Simulation summary

formula, symmetry, system, functional, remark, result, measured
Au5In6Sb4, P1, "neutral Au vacancy (site 5 of 5), vs. pure elements, 30 atoms/cell", r2SCAN+D4, -, E_form 0.98 eV, -
Ti2As, I4/mmm, "(001) surface, 14.1 Å film", PBEsol, -, calculated band gap 0.00 eV, -
SrY2O4, Fd-3m, "In substituting for Y, 1 in 8", r2SCANh, -, calculated max. energy gap near EF 4.612 eV; calculated occupied-unoccupied gap 4.612 eV, undoped SrY2O4 (Pnma): band gap = 6.1 eV (vacuum-ultraviolet reflectance)
Ca4Ag16Bi3Sb, P-43m, -, r2SCAN+SOC, doubtful: it includes the strain energy of another functional's geometry, formation energy per atom -0.23 eV atom⁻¹, -
InGa2Sb3, P3m1, "Sn substituting for Sb (site 3 of 6), site fraction 1/18", r2SCAN, -, unit-cell parameter a 4.434 Å; c-axis length 21.76 Å; average nearest-neighbor distance at the 4-coordinate dopant site 2.643 Å; lattice volume change on a per-atom basis -0.436 %, -
FePt3Ga, C2/c, "(001) surface, d_slab = 8.7 Å", HSE06, doubtful: it includes the strain energy of another functional's geometry, surface formation energy 1.55 J m⁻², -
AuAg5Zn6, C2/m, -, PBEsol, -, mean atomic volume 15.2 Å^3/atom, -
HMnNiO3, Cmc2_1, -, r2SCAN+rVV10, -, highest spin magnetic moment among all atomic sites 3.365 μB, -